We ran DFT-PBEsol on tetragonal K₂SbNbO₆ in No. 123 (pressurized to 10 GPa) and found that its volume is 12.0 Å³ per atom.

When monoclinic MoV₃Se₈ in No. 12 ((001) in-plane biaxial strain of -0.8%) is calculated with PET-OMat-S (machine-learned potential), the volume is 19.2 Å³ per atom.

We ran PET-OMAD-S (machine-learned potential) on triclinic AuIn₂Sb₂ in No. 2 and found that its volume is 24.6 Å³ per atom.

We ran DFT-PBEsol on rhombohedral Hf₄WSi₅ in No. 166 (pressurized to 12 GPa) and found that its volume is 16.6 Å³ per atom.

We ran DFT-PBE on SiGe in Cm and found that its volume is 22.1 Å³ per atom.

We ran BLYP on tetragonal InTe (-2.25% axial strain in the [110] direction) and found that its volume is 38.4 Å³ per atom. In experiments on unstrained InTe (Fm-3m), the volume is 29.22 Å³/atom (diffraction).

We ran DFT-PBEsol on monoclinic Ta₂Nb₂Mo₂C₃ in No. 12 and found that its volume is 13.2 Å³ per atom.

When tetragonal Gd₂CuO₄ in No. 139 (-1% axial strain in the [110] direction) is calculated with MACE-MPA-0 (machine-learned potential), the volume is 13.0 Å³ per atom. When unstrained Gd2CuO4 (I4/mmm) is measured, the volume is 12.75 Å³/atom (diffraction).